{"compound": "Cu2ZnGeSe4", "space_group": "I-4", "method": "r²SCAN", "length of lattice vector a [Å]": 5.599, "unit cell dimension c [Å]": 11.11, "mass density [g/cc]": 5.540, "nearest-neighbor distance averaged over all atoms [Å]": 2.406, "measured": "a = 5.61 Å (X-ray diffraction); Cu2ZnGeSe4 (tetragonal): density 5.5 g/cm³"}
{"compound": "Ti₂SnN", "space_group": "R3̄m", "method": "PBEsol", "average DOS within approximately ±0.2 eV of the Fermi level [states/eV per atom]": 0.706, "⟨vF⟩ [10⁵ m/s]": 3.819}
{"compound": "TaTi₂W₃", "space_group": "Amm2", "method": "r²SCAN", "average DOS within approximately ±0.2 eV of the Fermi level [states/eV per atom]": 1.207, "direction-averaged resistivity scaling figure of merit (ρ0λ) [10⁻¹⁶ Ω m²]": 6.761}
{"compound": "WRe₂S₅Te", "space_group": "P3m1", "method": "rVV10", "formation enthalpy [eV/atom]": -0.42}